HSE06 predicts that ZrTiW2Si2 [P4mm] has a computed E_gap of 0.00 eV.
PBEsol gives ZrCr5Ga2 [P-4m2] a computed E_gap of 0.00 eV.
r2SCAN0 gives NaCd2AlSe3S [Cm] a computed E_gap of 3.48 eV.
r2SCAN+SOC gives cubic SrFeO3 ([001] axis strained uniaxially by +3%) a computed E_gap of 0.00 eV. Experiment gives SrFeO3 (Pm-3m) a band gap of 0.0 eV (film, ellipsometry).